First-principles data

- BaSrFeSbO$_{6}$ (space group F$\bar{4}$3m): DFT (r2SCAN) volume per atom 12.9 Å^3/atom
- CrNi6Ge (space group P4/mmm): MACE-MPA-0 (machine-learned potential) ΔH$_{f}$ -0.13 eV per atom
- Mn3Pb (space group P4mm): DFT (r2SCAN) ΔH$_{f}$ 0.13 eV per atom
- Ru$_{5}$Cu$_{2}$Ni (space group R$\bar{3}$m): DFT (r2SCAN) mean density of states in a window of roughly ±0.2 eV centred on E$_{F}$ 0.966 states/eV per atom, spin polarisation of the electronic states near the Fermi level 3.68 %, largest local spin magnetic moment μ$_{spin}$ 1.274 μB
- hexagonal Ta$_{2}$N (space group P$\bar{3}$1m), uniaxially strained by -2.4% along [1$\bar{1}$00]: optPBE-vdW mean density of states in a window of roughly ±0.2 eV centred on E$_{F}$ 0.365 states/eV per atom, uniaxial normal stress (compression negative) -7.890 GPa
- Ti$_{4}$PbSiC$_{2}$ (space group P$\bar{6}$m2): hybrid DFT (HSE06) mean density of states in a window of roughly ±0.2 eV centred on E$_{F}$ 0.312 states/eV per atom
- Hf$_{3}$Pt$_{2}$NiAl$_{3}$ (space group P$\bar{6}$2m), uniaxially strained by +2.4% along [0001]: HSEsol mean density of states in a window of roughly ±0.2 eV centred on E$_{F}$ 0.286 states/eV per atom
- MoAg$_{7}$ (space group I4/mmm): DFT (LDA) (remark: not the ground state) net spin moment 0.00 μB/atom
- β-oxygen (O), (0001)-plane biaxial strain: +2%: rVV10 (remark: doubtful: two programs disagree under rVV10) volume per atom 18.3 Å^3/atom
- CsTlSe (space group P4/nmm): SevenNet-0 (machine-learned potential) (remark: doubtful: it relaxed to a cell whose proportions differ from the given one's by over 8%; without LO-TO splitting) highest optical phonon frequency at Γ 112 cm⁻¹
- Rb$_{2}$Ag$_{2}$HfTe$_{4}$ (space group C2/m): DFT (PBEsol) volume per atom 30.5 Å^3/atom
- Pt3Ni3Cd2 (space group Pmmm), spins ferromagnetic: DFT (PBEsol) ΔH$_{f}$ -0.06 eV per atom
- cotunnite-type SnCl$_{2}$ (space group Pnma): HSE12s calculated E$_{gap}$ 3.43 eV; vs experimental value: band gap 3.9 eV
- Ga$_{2}$Al$_{2}$N$_{3}$P (space group R3m), (0001)-plane biaxial strain: -0.5%: DFT (PBEsol) mean density of states in a window of roughly ±0.2 eV centred on E$_{F}$ 0.127 states/eV per atom, strain energy 0.493 meV per atom, average in-plane stress (tensile positive) -1.095 GPa
- NaCu$_{2}$LaAs$_{2}$ (space group P$\bar{3}$m1): TM calculated E$_{gap}$ 0.00 eV
- CoPt (space group P4/mmm), in the unit cell of RuPt: DFT (PBEsol) frequency of the lowest Γ-point optical mode (negative values denote imaginary frequencies) 120.6 cm⁻¹
- HfTaTeSSe$_{2}$ (space group C2/m), (010)-plane biaxial strain: -1.6%: rev-vdW-DF2 volume per atom 23.5 Å^3/atom
- CBr4N2S3 (space group Pna21), at 1 GPa: r²SCAN+D3(BJ) unit-cell parameter a 7.428 Å, lattice parameter b 12.26 Å, length of lattice vector c 9.761 Å, crystal density 3.405 g/cm3, mean NN distance 1.889 Å, minimum distance from Br to its nearest neighbors 2.216 Å
- ordered Hf$_{0.5}$Zr$_{0.5}$Ta$_{0.5}$Nb$_{0.5}$Sn (space group Ama2): BLYP (remark: doubtful: it includes the strain energy of another functional's geometry) relative energy vs. C2 ordering -0.190 meV per atom
- Hf3Ta2SbN6 (space group P3m1): DFT (LDA) mean density of states in a window of roughly ±0.4 eV centred on E$_{F}$ 0.198 states/eV per atom
- CaOF (space group C2/m): hybrid DFT (HSE06) electron band mass 0.97 m0
- MoMn$_{3}$Se$_{4}$ (space group P$\bar{4}$3m): MACE-MPA-0 (machine-learned potential) shear modulus (VRH average) 6.90 GPa, modulus of elasticity (Hill average) 18.40 GPa, C11 32.89 GPa, C12 11.30 GPa, C44 5.07 GPa, Poisson's ratio (Hill) 0.334
- Fe3GaGe2 (space group P6/mmm): DFT (PBEsol) calculated E$_{gap}$ 0.00 eV
- Ga$_{2}$S$_{3}$ (space group Cm): DFT (PBEsol) volume per atom 23.7 Å^3/atom; vs experimental value: Ga2S3 (Cc): volume 21.34 Å³/atom (294 K, diffraction)
- HfSi$_{5}$N$_{8}$ (space group I$\bar{4}$), (001)-plane biaxial strain: +1%: PET-OMat-S (machine-learned potential) strain energy 1.904 meV per atom, average in-plane stress (tensile positive) 2.822 GPa
- Ta$_{3}$Mo$_{5}$ (space group Imm2), biaxially strained by +2% in the (100) plane, cell otherwise fixed: DFT (r2SCAN) (remark: doubtful: two programs disagree under PBEsol) strain energy 22.89 meV per atom
- In2Al4P3Sb3 (space group P3m1), -3% biaxial strain in the (0001) plane: SCAN0 calculated E$_{gap}$ 0.78 eV
- ordered GeS$_{0.25}$Se$_{0.25}$Te$_{0.5}$ (space group P4/mmm): SevenNet-l3i5 (machine-learned potential) ΔH$_{f}$ -0.09 eV per atom
- C$_{18}$H$_{10}$Cl$_{2}$O$_{2}$S$_{2}$ (space group P$\bar{1}$), uniaxial [100] strain of +1.5%, laterally clamped: r²SCAN+D3(BJ) (remark: doubtful) reciprocal of the direction-averaged inverse hole effective mass 5.230 m0
- Nb$_{2}$RuTi$_{3}$ (space group P6$_{3}$/mmc): PET-OMat-S (machine-learned potential) bulk modulus 159 GPa
- moissanite-6H (SiC): hybrid DFT (HSE06) unit-cell parameter a 3.072 Å, length of lattice vector c 15.07 Å, crystal density 3.244 g/cm3, mean NN distance 1.881 Å, minimum distance from C to its nearest neighbors 1.880 Å, maximum first-shell bond length around carbon 1.889 Å; vs experimental value: a = 3.073, c = 15.07 Å (α, hexagonal), density 3.21 g/cm³ (6H)
- In$_{2}$VF$_{6}$ (space group C2/m): DFT (PBEsol) net spin moment 0.11 μB/atom